{"compound": "orthorhombic Na2S6Sn2Zn", "space_group": "#43", "method": "PBE+D3", "heat of formation [eV per atom]": -0.73}
{"compound": "Ba2Cu4O8Y (Y124)", "method": "BEEF-vdW", "B_0 [GPa]": 94, "experiment": "bulk modulus 112 GPa (124, 301 K, high-pressure x-ray diffraction)"}
{"compound": "tetragonal Ge3V5", "space_group": "#140", "method": "PBE+D3", "heat of formation [eV per atom]": -0.43, "experiment": "formation enthalpy -331.8 kJ/mol (tetragonal, 298 K)"}
{"compound": "Ca5(PO4)3F", "space_group": "P63/m", "method": "HSE06+D3", "computed minimum direct band gap [eV]": 7.68}
{"compound": "cubic RhSb3", "space_group": "#204", "method": "PET-MAD, Reuss's bound at 300 K, on a structure that the potential relaxed and DFT didn't", "B_0 [GPa]": 87, "experiment": "bulk modulus 95 GPa (skutterudite, powder, 298 K, Birch fit below 10 GPa, B0' fixed at 6, high-pressure XRD)"}
{"compound": "trigonal CaN2Zn2", "space_group": "#164", "method": "vdW-DF2", "heat of formation [eV per atom]": -0.44}
{"compound": "claudetite (As2O3)", "space_group": "P21/c", "method": "HSEsol", "cell volume per atom [Å³ per atom]": 15.8, "experiment": "volume 15.30 Å³/atom (diffraction)"}
{"compound": "PbCl2-type Cl2Sn", "system": "structure from r2SCAN with the rVV10 vdW correction", "method": "PBE0", "computed electronic band gap [eV]": 4.60, "experiment": "band gap 3.9 eV"}
{"compound": "C1b MnPtSn", "method": "r2SCAN meta-GGA", "heat of formation [eV per atom]": -0.55}
{"compound": "cadmoselite (CdSe)", "method": "r²SCANh", "remark": "of the electrons alone, at long wavelengths", "refractive index n": 2.45, "refractive index anisotropy (Δn)": 0.0178, "experiment": "refractive index 2.65 (at 589 nm), size of the birefringence 0.019 (single crystal, positive uniaxial)"}
{"compound": "rock salt CaS", "space_group": "#225", "method": "vdW-DF-cx", "lattice parameter a [Å]": 5.644, "experiment": "a = 5.68 Å (cF8)"}
{"compound": "α-NaS2Sb", "method": "PBE0", "heat of formation [eV per atom]": -0.75}